Computed values

formula & symmetry & case & experiment & functional & remark & result \\
\hline
orthorhombic Nb$_3$MoO$_8$ & C222 & uniaxially strained by -0.75% along [001] & - & DFT-PBE & - & DOS near E$_F$ (about ±0.4 eV) 0.172 states/eV per atom \\
trigonal AuSb$_2$GaTe$_5$ & P$\bar{3}$m1 & - & - & DFT (LDA) & - & DOS near E$_F$ (about ±0.4 eV) 0.485 states/eV per atom \\
orthorhombic Li$_3$PbC$_2$ & Imm2 & - & - & DFT-r2SCAN & - & DOS near E$_F$ (about ±0.4 eV) 0.209 states/eV per atom \\
cubic elemental iron & Im$\bar{3}$m & ↑↓↑↓ spin stacking of (001) planes & Fe (Im-3m): ordered moment 2.2 μB (for Fe, neutron scattering) & RPBE & - & DOS near E$_F$ (about ±0.4 eV) 2.474 states/eV per atom; maximum atom-resolved spin moment 0.714 Bohr magnetons \\
Ti5S8 & C2/m & - & - & DFT-r2SCAN & - & DOS near E$_F$ (about ±0.4 eV) 0.534 states/eV per atom \\
WAl5 & P6322 & - & - & DFT-PBE & - & DOS near E$_F$ (about ±0.4 eV) 0.172 states/eV per atom \\
monoclinic W$_3$ZrO$_8$ & P2/m & - & - & DFT-PBE & - & DOS near E$_F$ (about ±0.4 eV) 0.404 states/eV per atom; G$_{VRH}$ 109.5 GPa; Young's modulus (Voigt–Reuss–Hill average) 286.8 GPa \\
monoclinic Co$_4$NiSi$_{10}$ & C2/m & under uniaxial strain of -3.6% in the [010] direction, other dimensions fixed & - & DFT-PBE & - & DOS near E$_F$ (about ±0.4 eV) 0.276 states/eV per atom; total energy per atom referenced to zero strain 15.59 meV atom⁻¹; applied uniaxial stress (σ > 0 for tension) -11.00 GPa \\
Fe13Sn3 & Pm-3m & - & - & TPSS & - & DOS near E$_F$ (about ±0.4 eV) 0.820 states/eV per atom; near-E$_F$ spin polarization -28.03 %; maximum atom-resolved spin moment 2.641 Bohr magnetons \\
rhombohedral Pd$_4$Se$_3$S$_5$ & R3 & (10$\bar{1}$0) biaxial strain, ε$_∥$ = +3%, ε$_⊥$ = 0 & - & DFT-PBEsol & - & DOS near E$_F$ (about ±0.4 eV) 0.592 states/eV per atom; total energy per atom referenced to zero strain 20.27 meV atom⁻¹; average in-plane stress (σ$_{xx}$ + σ$_{yy}$)/2 (tensile > 0) 5.943 GPa \\
monoclinic Ta$_3$Nb$_2$VN$_6$ & Pm & (100) in-plane biaxial strain of -2% & - & DFT-PBE & - & DOS near E$_F$ (about ±0.4 eV) 0.118 states/eV per atom; total energy per atom referenced to zero strain 19.29 meV atom⁻¹; average in-plane stress (σ$_{xx}$ + σ$_{yy}$)/2 (tensile > 0) -14.82 GPa \\
rhombohedral Cu$_2$NiTi$_3$S$_8$ & R$\bar{3}$m & (0001) in-plane biaxial strain of -1.6% & - & DFT-PBE & - & DOS near E$_F$ (about ±0.4 eV) 0.427 states/eV per atom; near-E$_F$ spin polarization 10.23 %; maximum atom-resolved spin moment 0.706 Bohr magnetons; total energy per atom referenced to zero strain 4.528 meV atom⁻¹; average in-plane stress (σ$_{xx}$ + σ$_{yy}$)/2 (tensile > 0) -2.413 GPa \\
monoclinic Ag$_{11}$CuSn$_4$ & Pm & (001) in-plane biaxial strain of -1% & - & DFT-PBE & doubtful: the k-mesh, or the interpolation on it, may be too coarse & DOS near E$_F$ (about ±0.4 eV) 0.264 states/eV per atom \\
CuZnO2 & P3m1 & - & - & revPBE & - & DOS near E$_F$ (about ±0.4 eV) 0.697 states/eV per atom \\
monoclinic HfMoZrNbO$_8$ & P2 & - & - & DFT-r2SCAN & - & DOS near E$_F$ (about ±0.4 eV) 0.132 states/eV per atom; near-E$_F$ spin polarization 66.24 %; maximum atom-resolved spin moment 2.301 Bohr magnetons \\
orthorhombic Sr$_2$Cu$_3$InO$_7$ & Pmmm & uniaxially strained by +2% along [001] & - & DFT-PBE & - & DOS near E$_F$ (about ±0.4 eV) 0.253 states/eV per atom; total energy per atom referenced to zero strain 1.974 meV atom⁻¹; applied uniaxial stress (σ > 0 for tension) 2.495 GPa \\
hexagonal V$_3$NbS$_4$Se$_4$ & P$\bar{6}$m2 & - & - & DFT-PBE & - & DOS near E$_F$ (about ±0.4 eV) 0.474 states/eV per atom; near-E$_F$ spin polarization -10.79 %; maximum atom-resolved spin moment 1.088 Bohr magnetons \\
tetragonal Fe$_5$Co$_6$Pt$_2$Ni & P4mm & - & - & DFT-PBEsol & - & DOS near E$_F$ (about ±0.4 eV) 0.832 states/eV per atom; near-E$_F$ spin polarization -54.93 %; maximum atom-resolved spin moment 2.766 Bohr magnetons \\
monoclinic Sn$_3$Ge$_7$C$_2$ & Cm & - & - & DFT-PBE & doubtful & DOS near E$_F$ (about ±0.4 eV) 0.176 states/eV per atom \\
cubic manganese disulphide & Fd$\bar{3}$m & - & MnS2 (Pa-3): ordered moment 5 μB (for Mn, 4.2 K) & DFT-PBEsol & - & DOS near E$_F$ (about ±0.4 eV) 0.395 states/eV per atom; near-E$_F$ spin polarization -9.47 %; maximum atom-resolved spin moment 2.626 Bohr magnetons \\
monoclinic In$_2$NAs & Pm & - & - & DFT-r2SCAN & - & DOS near E$_F$ (about ±0.4 eV) 0.097 states/eV per atom \\
trigonal Ir$_2$AgCuAl$_{12}$ & P3m1 & pressure: 10 GPa & - & DFT-PBEsol & - & DOS near E$_F$ (about ±0.4 eV) 0.366 states/eV per atom \\
orthorhombic HfZr$_2$TiSi$_8$ & Amm2 & - & - & PW91 & - & DOS near E$_F$ (about ±0.4 eV) 0.257 states/eV per atom \\
monoclinic ZrMoN$_2$ & C2/m & (001) biaxial strain, ε$_∥$ = +1.6%, ε$_⊥$ = 0 & - & DFT-PBEsol & doubtful: the average over energy may be far from the value at the Fermi level itself, and can even change the other way & DOS near E$_F$ (about ±0.4 eV) 0.395 states/eV per atom \\
AuNiSe2 & Amm2 & at 4.5 GPa & - & DFT-PBEsol & - & DOS near E$_F$ (about ±0.4 eV) 0.680 states/eV per atom \\
trigonal Hf$_3$Sn$_2$Se$_6$Te$_4$ & P3m1 & - & - & DFT (LDA) & - & DOS near E$_F$ (about ±0.4 eV) 0.323 states/eV per atom \\
HfZrTi2Se8 & Pmm2 & +2% biaxial strain in the (001) plane, other dimensions held & - & DFT-PBE & doubtful: the average over energy may be far from the value at the Fermi level itself, and can even change the other way & DOS near E$_F$ (about ±0.4 eV) 0.320 states/eV per atom \\
orthorhombic tritungsten carbide & Pnma & (010) in-plane biaxial strain of -2.4% & - & WC & - & DOS near E$_F$ (about ±0.4 eV) 0.473 states/eV per atom \\
monoclinic TaNb$_3$S$_8$ & P2/m & (001) in-plane biaxial strain of -0.75% & - & DFT-PBEsol & - & DOS near E$_F$ (about ±0.4 eV) 0.550 states/eV per atom; total energy per atom referenced to zero strain 1.218 meV atom⁻¹; average in-plane stress (σ$_{xx}$ + σ$_{yy}$)/2 (tensile > 0) -1.324 GPa \\
orthorhombic TiPtSi$_2$ & Pmmm & uniaxially strained by -3.6% along [010] & - & DFT-PBE & - & DOS near E$_F$ (about ±0.4 eV) 0.541 states/eV per atom \\
trigonal C$_7$Si$_5$ & P3m1 & - & - & DFT-PBE & - & DOS near E$_F$ (about ±0.4 eV) 0.161 states/eV per atom \\
orthorhombic W$_5$SnSi$_9$ & Fmm2 & - & - & DFT (LDA) & - & DOS near E$_F$ (about ±0.4 eV) 0.158 states/eV per atom \\